Within HSE12, Co2Al2Ge (space group #164) is found to have a volume per atom of 12.9 Å3/atom. Within PET-OMAD-S (machine-learned potential), Sn4PN7 (space group R3) is found to have a volume per atom of 12.2 Å3/atom. Ta3AlC2 MAX phase was studied in GGA-PBEsol, where its volume per atom equals 13.0 Å3/atom. Experiment gives it a volume of 13.32 Å³/atom (293 K, diffraction). Within r²SCAN, delta-AuSn is found to have a volume per atom of 23.0 Å3/atom. When it is measured, the volume is 22.35 Å³/atom (diffraction). RbMgAuTe2 (space group #67) was studied in PET-OMAD-S (machine-learned potential), where its volume per atom equals 32.9 Å3/atom. Within PBE0+SOC, CsCuSe (space group #63) (under uniaxial strain of +2.4% in the [100] direction) is found to have a volume per atom of 38.2 Å3/atom. ordered Cd0.5Zn0.5Te (space group #25) (+2% (001) biaxial strain) was studied in PET-OMat-S (machine-learned potential), where its volume per atom equals 33.3 Å3/atom. Mo2Co2PtNi (space group #123) was studied in PET-OMat-S (machine-learned potential), where its volume per atom equals 13.3 Å3/atom. ordered AlP0.25As0.25Sb0.5 (space group #38) was studied in GGA-PBEsol, where its volume per atom equals 25.2 Å3/atom. Ga3AlPAs3 (space group P3m1) (-2% biaxial strain in the (0001) plane) was studied in HSE, where its volume per atom equals 21.6 Å3/atom. LiZrPtGa (space group #216) was studied in r2SCAN+D3(BJ)-ATM, where its volume per atom equals 15.5 Å3/atom. Within GGA-PBEsol, CaZnGa2Al (space group #119) is found to have a volume per atom of 18.8 Å3/atom. Within LAK, RhAuCu4 (space group #216) is found to have a volume per atom of 13.7 Å3/atom. Ti2PdCoZn2In2 (space group #115) was studied in GGA-PBEsol, where its volume per atom equals 15.3 Å3/atom. TaPt2Se2S3Te (space group #8) was studied in rVV10, where its volume per atom equals 22.3 Å3/atom. Within rSCAN, AgCuSb (space group #216) is found to have a volume per atom of 19.5 Å3/atom. Within r²SCAN, gallium orthoniobate (space group #12) (+4.5% (010) biaxial strain) is found to have a volume per atom of 13.1 Å3/atom. As measured, unstrained GaNbO4 (C2) has a volume of 12.59 Å³/atom (diffraction). CdPbGePAs (space group #1) was studied in HSE, where its volume per atom equals 25.1 Å3/atom. Zr4Al5B3 (space group #187) was studied in GGA-PBEsol, where its volume per atom equals 14.9 Å3/atom. CrRh4CuGa2 (space group #123) (external pressure of 7.5 GPa) was studied in PET-OMat-S (machine-learned potential), where its volume per atom equals 13.1 Å3/atom. Fe2Co3Ge (space group #164) (under uniaxial strain of -3% in the [0001] direction) was studied in r²SCAN, where its volume per atom equals 11.4 Å3/atom. rubidium hexafluoroantimonate (space group #225) was studied in HSE, where its volume per atom equals 26.1 Å3/atom. BaPt4Cd (space group F-43m) (+2% biaxial strain in the (001) plane) was studied in AM05, where its volume per atom equals 19.3 Å3/atom. Within r2SCAN+D4, BaAlGaB2O7 (space group #146) is found to have a volume per atom of 15.1 Å3/atom. Within HSE, Ba2HgIn (space group Fm-3m) is found to have a volume per atom of 38.3 Å3/atom. Within HISS+SOC, BeSiBiSb (space group #9) is found to have a volume per atom of 25.3 Å3/atom. Within r2SCAN+D3(BJ)-ATM, ordered InAl0.5Ga0.5Se3 (space group #1) (external pressure of 6 GPa) is found to have a volume per atom of 23.7 Å3/atom. Within GGA-PBEsol, Cu2Zn3O5 (space group #160) is found to have a volume per atom of 11.5 Å3/atom. NiAu4Ag (space group #123) was studied in GGA-PBEsol, where its volume per atom equals 15.8 Å3/atom. Within GGA-PBEsol, Pd2Ag2Al (space group I4/mmm) is found to have a volume per atom of 15.1 Å3/atom. ordered Cd0.75Hg0.25S0.5Te0.5 (space group #156) (under uniaxial strain of +2% in the [0001] direction) was studied in N12, where its volume per atom equals 30.0 Å3/atom. LaPtPb3 (space group #107) was studied in rev-vdW-DF2, where its volume per atom equals 29.6 Å3/atom.